Calculated properties

CaYCuZn (F-43m) by HSEsol => elastic constant C44 33.47 GPa, Poisson's ratio (Hill average) 0.271, longitudinal speed of sound in a polycrystal 4.340 km/s, transverse speed of sound in a polycrystal 2.431 km/s, elastic Debye temperature 287.5 K
TiPd2Sn (P4/mmm) by PET-OMAD-S (machine-learned potential) => elastic constant C44 49.77 GPa, Poisson's ratio (Hill average) 0.385, longitudinal speed of sound in a polycrystal 4.433 km/s, transverse speed of sound in a polycrystal 1.919 km/s, elastic Debye temperature 252.9 K; vs measured: TiPd2Sn (I4/mmm): Debye temperature = 237 K (polycrystal, calorimetric, low-temperature specific heat)
tetragonal TiNiSi4 (P4/mmm, no. 123) by SevenNet-0 (machine-learned potential) => elastic constant C44 49.47 GPa, Poisson's ratio (Hill average) 0.378, longitudinal speed of sound in a polycrystal 6.775 km/s, transverse speed of sound in a polycrystal 3.005 km/s, elastic Debye temperature 408.2 K
hexagonal ScPtAl (P-62m, no. 189) by PET-MAD-S 1.6 (machine-learned potential) => elastic constant C44 75.65 GPa, Poisson's ratio (Hill average) 0.380, longitudinal speed of sound in a polycrystal 4.225 km/s, transverse speed of sound in a polycrystal 1.860 km/s, elastic Debye temperature 240.7 K
tetragonal CaCoMnGe2 (I-4m2, no. 119) by PET-OMat-S (machine-learned potential) => elastic constant C44 49.59 GPa, Poisson's ratio (Hill average) 0.278, longitudinal speed of sound in a polycrystal 5.006 km/s, transverse speed of sound in a polycrystal 2.774 km/s, elastic Debye temperature 357.3 K
trigonal SrAl2Ge2O8 (P-3, no. 147) by PET-OMat-S (machine-learned potential) => elastic constant C44 27.39 GPa, Poisson's ratio (Hill average) 0.312, longitudinal speed of sound in a polycrystal 6.021 km/s, transverse speed of sound in a polycrystal 3.149 km/s, elastic Debye temperature 424.2 K
SnSiS4 (I-4) by PET-OMAD-S (machine-learned potential) => elastic constant C44 19.77 GPa, Poisson's ratio (Hill average) 0.237, longitudinal speed of sound in a polycrystal 3.357 km/s, transverse speed of sound in a polycrystal 1.971 km/s, elastic Debye temperature 223.1 K
TiTa2Mn (P4/mmm) by SevenNet-l3i5 (machine-learned potential) => elastic constant C44 8.96 GPa, Poisson's ratio (Hill average) 0.453, longitudinal speed of sound in a polycrystal 4.155 km/s, transverse speed of sound in a polycrystal 1.218 km/s, elastic Debye temperature 163.2 K
tetragonal Y3Pd2Ga (P4/mmm, no. 123) by PET-OMat-S (machine-learned potential) => elastic constant C44 35.19 GPa, Poisson's ratio (Hill average) 0.314, longitudinal speed of sound in a polycrystal 4.218 km/s, transverse speed of sound in a polycrystal 2.196 km/s, elastic Debye temperature 260.4 K
rhombohedral Zr6CSb (R-3, no. 148) by MACE-MPA-0 (machine-learned potential) => elastic constant C44 35.78 GPa, Poisson's ratio (Hill average) 0.327, longitudinal speed of sound in a polycrystal 4.868 km/s, transverse speed of sound in a polycrystal 2.470 km/s, elastic Debye temperature 300.9 K
cubic ordered Mg0.75Hg0.25Se (P-43m, no. 215) by DFT (r2SCAN) => elastic constant C44 24.42 GPa, Poisson's ratio (Hill average) 0.350, longitudinal speed of sound in a polycrystal 3.994 km/s, transverse speed of sound in a polycrystal 1.917 km/s, elastic Debye temperature 214.0 K
rhombohedral LaH2Br (R-3m, no. 166) by PET-MAD-S 1.6+D3(BJ) (machine-learned potential) => elastic constant C44 10.63 GPa, Poisson's ratio (Hill average) 0.237